Computed values

Compound	Space group	Case	Theory	Remark	Result	expt.
BaF<sub>6</sub>V	R-3m	-	r²SCAN	-	mean atomic volume 14.0 Å^3/atom	-
GeO<sub>6</sub>SiSn	P312	under biaxial strain of -4.5% in the (0001) plane, other dimensions fixed	SevenNet-l3i5 (machine-learned potential)	without LO-TO splitting	highest-frequency Γ mode without LO–TO splitting 835 cm^-1	-
ordered NaMg<sub>0.5</sub>Zn<sub>0.5</sub>Sb	P-4m2	-	PET-OMAD-S (machine-learned potential)	-	mean atomic volume 26.0 Å^3/atom	-
Al<sub>5</sub>RhRu<sub>4</sub>	P4/mmm	-	PET-OMat-S (machine-learned potential)	-	formation energy per atom -0.73 eV/atom	-
hexagonal molybdenum(IV) telluride	-	-	r2SCAN+rVV10	-	mean atomic volume 25.8 Å^3/atom	volume 24.96 Å³/atom (diffraction)
InMgPt<sub>2</sub>	I4/mmm	under biaxial strain of +3% in the (001) plane, other dimensions fixed	SevenNet-l3i5 (machine-learned potential)	-	strain energy 25.49 meV/atom; half-trace of the in-plane stress tensor (compression negative) 7.386 GPa	-
Ge<sub>2</sub>Lu<sub>2</sub>NbTi	P-4m2	-	GGA-PBEsol	-	formation energy per atom -0.71 eV/atom	-
CsF<sub>6</sub>KZr	P312	-	rev-vdW-DF2	-	formation energy per atom -3.46 eV/atom	-
CsCl-type ruthenium monosilicide	-	-	HISS	-	near-Fermi-level density of states (DOS, window half-width ≈ 0.2 eV) 0.119 states/eV per atom	-
wurtzite beryllium monoxide	-	shear strain of +5.4% between the [11-20] and [0001] directions	r²SCAN	-	strain energy 9.174 meV/atom; τ<sub>shear</sub> 7.883 GPa	-
Ba<sub>2</sub>KOP	P4/mmm	-	r²SCAN	-	mean atomic volume 28.0 Å^3/atom	-
InN<sub>4</sub>Sc<sub>2</sub>Y	P4/mmm	-1% (001) biaxial strain	r²SCAN	-	mean atomic volume 12.5 Å^3/atom	-
InO<sub>6</sub>ScW	P-31c	-	r²SCAN	without LO-TO splitting	highest-frequency Γ mode without LO–TO splitting 814 cm^-1	-
ordered YAgSe<sub>1.5</sub>S<sub>0.5</sub>	Cm	at p = 2 GPa	r²SCAN	-	frequency of the lowest Γ-point optical mode (negative values denote imaginary frequencies) 48.78 cm^-1; one-third of the trace of the high-frequency dielectric tensor 7.014; directionally averaged long-wavelength refractive index 2.648	-
AuBr<sub>2</sub>Cs<sub>3</sub>	I4/mmm	-	WC	-	hole effective mass (harmonic mean over directions) 0.920 m0	-
ordered ZnSe<sub>0.6</sub>Te<sub>0.4</sub>	R3m	-	Stillinger-Weber (force field)	without LO-TO splitting	highest-frequency Γ mode without LO–TO splitting 321 cm^-1	-
ordered MgSe<sub>0.5</sub>S<sub>1.5</sub>	Pm	-	GGA-PBEsol	doubtful: it relaxed to a cell whose proportions differ from the given one's by over 8%	formation energy per atom -0.83 eV/atom	-
Ag<sub>2</sub>LaTe<sub>4</sub>Y	P2<sub>1</sub>	-	MACE-MPA-0+D3(BJ) (machine-learned potential)	-	formation energy per atom -0.94 eV/atom	-
WPd3	P63/mmc	-	r²SCAN	-	ρ 14.05 g cm⁻³; mean NN distance 2.686 Å; a 5.472 Å; unit-cell edge length c 4.586 Å; mean bond length between the Pd site and its 12 nearest neighbours 2.764 Å	-
Pt<sub>3</sub>Zn	P-6m2	-	GGA-PBEsol	-	mean atomic volume 14.6 Å^3/atom	Pt3Zn (Pm-3m): volume 14.75 Å³/atom (diffraction)
Mg<sub>5</sub>O<sub>6</sub>Zn	P-4m2	at p = 1.5 GPa	GGA-PBEsol	-	mean atomic volume 14.3 Å^3/atom	-
NbS<sub>8</sub>Sn<sub>3</sub>	P-3m1	at p = 2 GPa	HISS	-	theoretical VBM–CBM gap 0.00 eV	-
BaZnGeSi2	I-4m2	-	HSE	-	theoretical VBM–CBM gap 0.00 eV	-
ordered Hg<sub>0.75</sub>Zn<sub>0.25</sub>S<sub>0.5</sub>Te<sub>0.5</sub>	Pmm2	-1.2% (001) biaxial strain	PET-OMat-S+D3(BJ) (machine-learned potential)	-	mean atomic volume 28.3 Å^3/atom	-
Li<sub>2</sub>N<sub>2</sub>Si	I4/mmm	-	r²SCAN	-	formation energy per atom -0.42 eV/atom	-
ordered Mg<sub>0.25</sub>Zn<sub>0.75</sub>Se	P3m1	-	r²SCAN	-	electron effective mass 0.14 m0	-
BiCoS	Pmn2<sub>1</sub>	-	PET-OMat-S (machine-learned potential)	-	mean atomic volume 18.4 Å^3/atom	-
ordered EuAg<sub>3</sub>Al<sub>0.5</sub>Ga<sub>1.5</sub>	P-6m2	-	r²SCAN	-	mean atomic volume 20.3 Å^3/atom	-
P<sub>2</sub>ScY<sub>2</sub>Zr	Immm	+1.6% (001) biaxial strain	r²SCAN	-	frequency of the lowest Γ-point optical mode (negative values denote imaginary frequencies) 122.2 cm^-1	-
Cu<sub>2</sub>NiS<sub>4</sub>Si	I-42m	-	SevenNet-l3i5 (machine-learned potential)	not the ground state	C<sub>44</sub> 37.11 GPa; Poisson's ratio ν<sub>H</sub> in the Hill approximation 0.364; aggregate compressional wave velocity V<sub>P</sub> 5.361 km s⁻¹; speed of sound (shear waves, polycrystal) 2.477 km s⁻¹; elastic-constant Debye temperature T<sub>D</sub> 320.2 K	-
Ga<sub>2</sub>PtRh<sub>3</sub>	P2/m	-	HSE	-	frequency of the lowest Γ-point optical mode (negative values denote imaginary frequencies) 68.11 cm^-1	-
BaCa3ZnTe5	Cm	-	HSE	-	electron effective mass 0.89 m0	-